monoclinic Ba$_2$LaAg$_5$S$_6$ in C2/m, at a temperature of 300 K by DFT (r2SCAN) → lattice thermal conductivity 0.64 W/(m K), isotopically pure lattice thermal conductivity 0.64 W/(m K), lattice thermal conductivity in 100 nm grains 0.56 W/(m K), lattice thermal diffusivity 0.39 mm²/s, isochoric heat capacity 1.65 MJ/(m³ K), heat capacity weighted anharmonic linewidth percent of frequency 7.3
tetragonal CuIn$_2$PS$_2$ in I$\bar{4}$m2, at a temperature of 600 K by DFT (r2SCAN) → lattice thermal conductivity (a) 3.6 W/(m K), lattice thermal conductivity (b) 3.6 W/(m K), lattice thermal conductivity (c) 2.8 W/(m K)
AgBi2RuO6 in R3, at 300 K by DFT (r2SCAN) → lattice thermal conductivity (a) 1.2 W/(m K), lattice thermal conductivity (b) 1.2 W/(m K), lattice thermal conductivity (c) 1.2 W/(m K)
monoclinic KPrSiS$_4$ in P2$_1$, at a temperature of 300 K by r²SCAN+rVV10 → lattice thermal conductivity (a) 1.0 W/(m K), lattice thermal conductivity (b) 1.2 W/(m K), lattice thermal conductivity (c) 0.70 W/(m K)
tetragonal TlSe in I4/mcm, at 300 K by r²SCAN+rVV10 → lattice thermal conductivity 0.56 W/(m K), isotopically pure lattice thermal conductivity 0.56 W/(m K), lattice thermal conductivity in 100 nm grains 0.51 W/(m K), lattice thermal diffusivity 0.39 mm²/s, isochoric heat capacity 1.44 MJ/(m³ K), heat capacity weighted anharmonic linewidth percent of frequency 7.1; vs observed: thermal conductivity = 0.62 W/(m K) (295 K, less the electrons' part, lattice part)
α-TiNI in Pmmn, at a temperature of 300 K by r²SCAN+rVV10 → lattice thermal conductivity 9.7 W/(m K), isotopically pure lattice thermal conductivity 9.8 W/(m K), lattice thermal conductivity in 100 nm grains 6.5 W/(m K), lattice thermal diffusivity 5.9 mm²/s, isochoric heat capacity 1.64 MJ/(m³ K), heat capacity weighted anharmonic linewidth percent of frequency 2.0
tetragonal PtAlO$_4$ in I4$_1$md, at a temperature of 300 K by DFT (r2SCAN) → lattice thermal conductivity 41 W/(m K), isotopically pure lattice thermal conductivity 42 W/(m K), lattice thermal conductivity in 100 nm grains 17 W/(m K), lattice thermal diffusivity 14 mm²/s, isochoric heat capacity 2.86 MJ/(m³ K), heat capacity weighted anharmonic linewidth percent of frequency 0.57
Mn2CrSe6 in C2/m, at 300 K by r²SCAN+rVV10 (remark: metallic, and in good metals electrons carry most of the heat; the lattice part leaves out scattering by electrons, so may be too high) → lattice thermal conductivity (a) 8.2 W/(m K), lattice thermal conductivity (b) 18 W/(m K), lattice thermal conductivity (c) 6.9 W/(m K)
orthorhombic VS in Cmcm, at a temperature of 600 K by DFT (r2SCAN) → lattice thermal conductivity (a) 7.4 W/(m K), lattice thermal conductivity (b) 7.8 W/(m K), lattice thermal conductivity (c) 11 W/(m K)
herbertsmithite (Cu$_3$Zn(OH)$_6$Cl$_2$), at a temperature of 300 K by DFT (r2SCAN) → lattice thermal conductivity (a) 4.9 W/(m K), lattice thermal conductivity (b) 4.9 W/(m K), lattice thermal conductivity (c) 7.0 W/(m K)
triclinic Gd$_4$Zr$_3$O$_{12}$ in P$\bar{1}$, at a temperature of 300 K by DFT (r2SCAN) → lattice thermal conductivity (a) 3.1 W/(m K), lattice thermal conductivity (b) 3.0 W/(m K), lattice thermal conductivity (c) 2.3 W/(m K)
triclinic Lu$_3$CuO$_6$ in P$\bar{1}$, at a temperature of 300 K by DFT (r2SCAN) → lattice thermal conductivity 7.4 W/(m K), isotopically pure lattice thermal conductivity 7.4 W/(m K), lattice thermal conductivity in 100 nm grains 4.1 W/(m K), lattice thermal diffusivity 2.8 mm²/s, isochoric heat capacity 2.69 MJ/(m³ K), heat capacity weighted anharmonic linewidth percent of frequency 2.6
Fe3(BO3)2 in Pnnm, at 300 K by r²SCAN+U → lattice thermal conductivity (a) 5.2 W/(m K), lattice thermal conductivity (b) 4.5 W/(m K), lattice thermal conductivity (c) 4.2 W/(m K)
orthorhombic BaAl$_4$O$_7$ in Pmn2$_1$, at a temperature of 600 K by DFT (r2SCAN) → lattice thermal conductivity 1.8 W/(m K), isotopically pure lattice thermal conductivity 1.8 W/(m K), lattice thermal conductivity in 100 nm grains 1.8 W/(m K), lattice thermal diffusivity 0.67 mm²/s, isochoric heat capacity 2.71 MJ/(m³ K), heat capacity weighted anharmonic linewidth percent of frequency 4.7
ilmenite KSbO$_3$, at a temperature of 300 K by DFT (r2SCAN) → lattice thermal conductivity 6.4 W/(m K), isotopically pure lattice thermal conductivity 6.4 W/(m K), lattice thermal conductivity in 100 nm grains 4.1 W/(m K), lattice thermal diffusivity 3.1 mm²/s, isochoric heat capacity 2.08 MJ/(m³ K), heat capacity weighted anharmonic linewidth percent of frequency 1.6
BaLa2Se4 in Pnma, at 300 K by r²SCAN+rVV10 → lattice thermal conductivity (a) 1.1 W/(m K), lattice thermal conductivity (b) 2.1 W/(m K), lattice thermal conductivity (c) 1.2 W/(m K)
rhombohedral CoSiF$_6$ in R$\bar{3}$, at a temperature of 300 K by r²SCAN+U → lattice thermal conductivity (a) 5.3 W/(m K), lattice thermal conductivity (b) 5.3 W/(m K), lattice thermal conductivity (c) 7.2 W/(m K)
alpha-NbO2 in I41/a, at 600 K by DFT (r2SCAN) → lattice thermal conductivity (a) 3.2 W/(m K), lattice thermal conductivity (b) 3.2 W/(m K), lattice thermal conductivity (c) 4.1 W/(m K)
monoclinic Tm(SO$_4$)(OH) in P2$_1$/c, at a temperature of 300 K by DFT (r2SCAN) → lattice thermal conductivity (a) 1.9 W/(m K), lattice thermal conductivity (b) 1.6 W/(m K), lattice thermal conductivity (c) 2.0 W/(m K)
trigonal Ba$_2$MgF$_6$ in P$\bar{3}$m1, at a temperature of 300 K by DFT (r2SCAN) → lattice thermal conductivity 2.2 W/(m K), isotopically pure lattice thermal conductivity 2.2 W/(m K), lattice thermal conductivity in 100 nm grains 1.9 W/(m K), lattice thermal diffusivity 0.85 mm²/s, isochoric heat capacity 2.57 MJ/(m³ K), heat capacity weighted anharmonic linewidth percent of frequency 4.4
ζ-Mn$_2$N, at a temperature of 300 K by DFT (r2SCAN) (remark: These force constants put the top of the spectrum at 523 cm⁻¹, where frozen waves give 577, so the fit is doubtful; metallic, and in good metals electrons carry most of the heat; the lattice part leaves out scattering by electrons, so may be too high) → lattice thermal conductivity 11 W/(m K), isotopically pure lattice thermal conductivity 11 W/(m K), lattice thermal conductivity in 100 nm grains 8.0 W/(m K), lattice thermal diffusivity 3.5 mm²/s, isochoric heat capacity 3.16 MJ/(m³ K), heat capacity weighted anharmonic linewidth percent of frequency 0.84
rhombohedral Sc$_6$MoO$_{12}$ in R$\bar{3}$, at a temperature of 600 K by DFT (r2SCAN) → lattice thermal conductivity (a) 2.8 W/(m K), lattice thermal conductivity (b) 2.8 W/(m K), lattice thermal conductivity (c) 3.5 W/(m K)
monoclinic GeSi$_2$As$_3$ in C2/m, at a temperature of 300 K by r²SCAN+rVV10 → lattice thermal conductivity (a) 6.3 W/(m K), lattice thermal conductivity (b) 43 W/(m K), lattice thermal conductivity (c) 8.4 W/(m K)
Ga-1212 Sr$_2$EuCu$_2$GaO$_7$, at a temperature of 600 K by DFT (r2SCAN) → lattice thermal conductivity (a) 1.5 W/(m K), lattice thermal conductivity (b) 2.0 W/(m K), lattice thermal conductivity (c) 2.3 W/(m K)